First-principles data

## Ni6Pd2Mn in C2/m, No. 12
PET-OMat-S (machine-learned potential) results
shear modulus (VRH average): 71.64 GPa
Hill Young's modulus E_H: 185.1 GPa
Poisson's ratio (Voigt–Reuss–Hill average): 0.291
polycrystalline longitudinal sound velocity: 5.081 km/s
v_t (polycrystal): 2.756 km/s
Debye temperature from elastic constants: 398.5 K

## C12H10I2ZnN2O4 in P-1, No. 2
vdW-DF-C09 results
hole effective mass m_h* harmonically averaged over directions: 0.740 m0

## GaBPAs in R3m, No. 160
HSE06 results
theoretical E_g: 0.70 eV

## PtRhV2 in P4/mmm, No. 123
optB88-vdW results
remark: doubtful: it includes the strain energy of another functional's geometry
ΔE_f: -0.46 eV/atom

## CuPdV2 in P4/mmm, No. 123
HSE06 results
volume per atom: 13.1 Å^3/atom

## Al3Cu3Ru4 in Cm, No. 8
PBEsol results
theoretical E_g: 0.00 eV

## Co4CP in Fddd, No. 70
PBEsol+DMFT results
long-time d-shell moment in the paramagnet (maximum over sites): 0.159 Bohr magnetons
largest instantaneous d-shell magnetic moment: 1.412 Bohr magnetons
m*/m_band: 1.428

## Pd2In3 in P-3m1, -1.2% biaxial strain in the (0001) plane
WC+SOC results
D(E) averaged from about 0.2 eV below to about 0.2 eV above E_F: 0.289 states/eV per atom

## silicon carbide in P3m1, No. 156
PBEsol results
volume per atom: 10.4 Å^3/atom
experimental value: SiC (R3m): volume = 10.35 Å³/atom (diffraction)

## Rb2PdH6 in Fm-3m, +0.5% biaxial strain in the (001) plane
r²SCAN results
remark: doubtful
hole effective mass m_h* harmonically averaged over directions: 3.962 m0

## Pb5MgSe3Te3 in P3m1
HSE06 results
mass density: 7.647 g/cm3
mean nearest-neighbour (NN) spacing: 3.066 angstrom
unit-cell edge length a: 4.401 angstrom
cell length c: 21.75 angstrom
⟨d⟩ from the Mg site to its 6 NNs: 2.952 angstrom

## PdIrHf2Si2 in P2_1/c, No. 14
PBEsol results
D(E) averaged from about 0.4 eV below to about 0.4 eV above E_F: 0.455 states/eV per atom